DFT results

formula, space group, system, experimental value, functional, result
Cs2LiCrH6, P-3m1, spins ferromagnetic, -, GGA-PBEsol, maximum spin magnetic moment on a single atom 2.856 μB
rhombohedral Cl3Mn, "R-3, rhombohedral", -, -, rev-vdW-DF2, maximum spin magnetic moment on a single atom 3.671 μB
trigonal BaMnNa2O8P2, "P-3m1, trigonal", -, -, GGA-PBEsol, maximum spin magnetic moment on a single atom 4.481 μB
rhombohedral Hf2S6V, "R-3, rhombohedral", -3% biaxial strain in the (0001) plane, -, HSE06+D3(BJ), maximum spin magnetic moment on a single atom 1.048 μB
Sm3S4, I-43d, -, -, HISS, maximum spin magnetic moment on a single atom 5.232 μB
cubic Ni2O4Si, "Fd-3m, cubic", +3% biaxial strain in the (001) plane, "unstrained Ni2O4Si (Pnma): ordered moment 2.08 μB (for Ni, 2 K, neutron powder diffraction)", PBEsol+SOC, maximum spin magnetic moment on a single atom 1.555 μB; highest atom-resolved orbital moment m_L in absolute value 0.157 μB
triclinic Cl7FeTe, "P1, triclinic", -, -, r2SCAN+D3(BJ), maximum spin magnetic moment on a single atom 3.874 μB
tetragonal Ba2F6FePb, "P4/mmm, tetragonal", on the lattice of Ba2FePbO6, -, HSE06 hybrid DFT, maximum spin magnetic moment on a single atom 2.910 μB
rhombohedral F6NiPb, "R-3, rhombohedral", -, -, PBEsol+SOC, maximum spin magnetic moment on a single atom 1.642 μB; highest atom-resolved orbital moment m_L in absolute value 0.161 μB
monoclinic ordered TiI2.5Br0.5, "Cm, monoclinic", -, -, HSE06 hybrid DFT, maximum spin magnetic moment on a single atom 0.943 μB
Tl2LiTiCl6, P-3m1, -, -, TASK, maximum spin magnetic moment on a single atom 0.931 μB
monoclinic NiO4W, "P2/c, monoclinic", spins up-down-up-down, "NiO4W (P2/c): ordered moment 2.25 μB (single crystal, for Ni, single-crystal neutron diffraction)", HLE16, maximum spin magnetic moment on a single atom 1.499 μB